Formula & Symmetry & Method & Result & lab value \\
\hline
Li2SO4·H2O & P2_1 & BLYP & a-axis length 5.593 Å; unit-cell parameter b 4.965 Å; unit cell dimension c 8.346 Å; β 107.48 deg & a = 5.455, b = 4.869, c = 8.176 Å (diffraction, on the paper's own axes) \\
orthorhombic silicon diselenide & Ibam & LDA & a-axis length 6.079 Å; unit-cell parameter b 8.821 Å; unit cell dimension c 5.807 Å & a = 5.76, b = 6.03, c = 9.76 Å (diffraction, on the paper's own axes) \\
CsSbSe2 & P2_1/c & PBE & a-axis length 8.050 Å; unit-cell parameter b 10.268 Å; β 102.50 deg & - \\
cesium tetrachlorocuprate (Cs2CuCl4) & Pnma & vdW-DF-cx & a-axis length 9.722 Å; unit-cell parameter b 7.517 Å; unit cell dimension c 12.219 Å & a = 9.753, b = 7.609, c = 12.394 Å (powder XRD, on the paper's own axes) \\
rock-salt dysprosium arsenide & - & LAK & a-axis length 5.874 Å & a = 5.79 Å (NaCl type, 298 K) \\
Sr2(VO)3(SeO3)5 & Pnma & LAK & a-axis length 16.929 Å; unit-cell parameter b 10.718 Å; unit cell dimension c 9.123 Å & a = 16.921, b = 10.644, c = 9.059 Å (293 K, diffraction, on the paper's own axes) \\
PbBi2S4 & Pnma & r2SCAN & a-axis length 12.212 Å; unit-cell parameter b 4.052 Å; unit cell dimension c 14.760 Å & a = 11.79, b = 14.59, c = 4.1 Å (orthorhombic galenobismutite, Pnam, Pnam setting, X-ray diffraction, on the paper's own axes) \\
Na2O2 & P-62m & HSE06 & a-axis length 6.186 Å; unit cell dimension c 4.452 Å & a = 6.22, c = 4.47 Å \\